{"formula": "InV5", "sg": "Cmmm, no. 65", "xc": "PBEsol", "average volume per atom [A^3/atom]": 14.2}
{"formula": "Cl6KV", "sg": "F-43m, no. 216", "xc": "LDA", "average volume per atom [A^3/atom]": 24.6}
{"formula": "2H-CuAlO2", "sg": "P63/mmc", "observed": "volume = 9.99 Å³/atom (diffraction)", "xc": "PBEsol", "average volume per atom [A^3/atom]": 9.9}
{"formula": "CdS2Zn", "sg": "Pmc21, no. 26", "xc": "Stillinger-Weber (force field)", "average volume per atom [A^3/atom]": 22.2}